[SevenNet-0 (machine-learned potential)] trigonal SnPb2Se2Te (space group No. 164), (10-10) plane strained biaxially by +1.5%: volume = 31.4 Å³ per atom
[r2SCAN meta-GGA] rhombohedral Al4Ga3P6As (space group No. 160): lowest optical phonon frequency at Γ (imaginary shown as negative) = 44.00 1/cm, lattice thermal conductivity (κ_xx + κ_yy + κ_zz)/3 at room temperature = 39.94 W m⁻¹ K⁻¹, lattice thermal conductivity perpendicular to the c axis at room temperature = 47.88 W m⁻¹ K⁻¹, c-axis phonon thermal conductivity κ_ph at room temperature = 24.06 W m⁻¹ K⁻¹, average lattice thermal conductivity of the isotopically pure crystal at room temperature = 40.74 W m⁻¹ K⁻¹
[PET-OMAD-S (machine-learned potential)] monoclinic Sn3Si5GeC3 (space group No. 8), (001)-plane biaxial strain: +3%, cell clamped out of plane: ΔE vs. the undeformed cell = 23.17 meV per atom, mean in-plane normal stress in the tension-positive convention = 6.416 GPa
[HSE12s+SOC] tetragonal ordered Ta0.5Nb1.5Se (space group No. 99), (001) plane strained biaxially by -1.5%: calculated energy gap = 0.00 eV
[LDA (VWN)] monoclinic Tl2MgCaI6 (space group No. 6): calculated energy gap = 2.55 eV
[SevenNet-0 (machine-learned potential)] tetragonal NbK2O3F (space group No. 107): ΔH_f = -2.55 eV per atom
[r2SCAN+D3(BJ)] Ag2ICl (space group P4/mmm): average high-frequency dielectric constant = 5.518, orientationally averaged refractive index in the long-wavelength limit = 2.349
[vdW-DF-cx] rhombohedral TiNBr (space group No. 166), -1% [11-20] uniaxial strain: volume = 16.0 Å³ per atom [experiment: unstrained TiNBr (Pmmn): volume = 18.26 Å³/atom (diffraction)]
[HSE06 hybrid DFT] CoZnSn2O6 (space group R3) (remark: doubtful): calculated energy gap = 2.57 eV
[LDA (VWN)] tetragonal FeSb2 (space group No. 140): magnetic moment = 0.72 μ_B/atom
[evGW0@r2SCAN] CsScHgBr6 (space group P312), at 1 GPa: calculated E_g (direct) = 4.515 eV
[r2SCAN meta-GGA] monoclinic Cd2Pb2S3Te (space group No. 6): volume = 30.3 Å³ per atom
[HSE06 hybrid DFT] HfCuSn (space group P63mc), +2% uniaxial strain along [1-100]: volume = 18.6 Å³ per atom
[MACE-MPA-0 (machine-learned potential)] tetragonal In3AgLa (space group No. 107): ΔH_f = -0.37 eV per atom
[DFT (PBEsol)] monoclinic GaInPSb (space group No. 11): ΔH_f = 0.00 eV per atom
[r2SCAN meta-GGA] cubic AgAuMg2 (space group No. 225), input structure in space group I4/mmm: N(E) within ~0.2 eV of E_F = 0.262 states/eV per atom, avg. Fermi velocity v_F = 13.07 10⁵ m/s, directionally averaged bare plasma frequency = 8.340 eV, (ρλ)_avg over directions = 9.658 10⁻¹⁶ Ω m², energy relative to the Fm-3m phase = -2.53 meV per atom
[vdW-DF2] monoclinic AuCaO2 (space group No. 12): effective mass of electrons = 0.33 m0
[HSE06 hybrid DFT] tetragonal PdCoTi4 (space group No. 123): magnetic moment = 0.12 μ_B/atom
[HSE06+D3] trigonal SnZrSSe3 (space group No. 156), at p = 1.5 GPa: calculated E_g (direct) = 1.652 eV
[mBEEF] TaGe2 (space group I4/mmm): calculated energy gap = 0.00 eV [experiment: TaGe2 (C40, P6222): band gap = 0 eV (a metal, no gap)]
[DFT (PBEsol)] SrAgGa2Sn (space group Imm2) (remark: without LO-TO splitting): highest optical phonon frequency at Γ = 207 1/cm
[DFT (PBEsol)] cubic ordered Sr0.75Ca0.25S (space group No. 221): direction-averaged hole mass m_h (harmonic mean) = 0.490 m0, Voigt–Reuss–Hill shear modulus = 35.96 GPa, Young's modulus (Voigt–Reuss–Hill average) = 88.59 GPa, elastic stiffness c11 = 126.2 GPa, elastic stiffness c12 = 19.45 GPa, elastic stiffness c44 = 27.47 GPa
[HSE06 hybrid DFT] monoclinic PtTe5 (space group No. 10), applied [010]–[100] shear of +1.12%: N(E) within ~0.2 eV of E_F = 0.114 states/eV per atom, ΔE vs. the undeformed cell = 0.415 meV per atom, shear stress τ = 0.406 GPa
[DFT (PBEsol)] monoclinic Cd2MgBe3Se6 (space group No. 5): calculated energy gap = 1.86 eV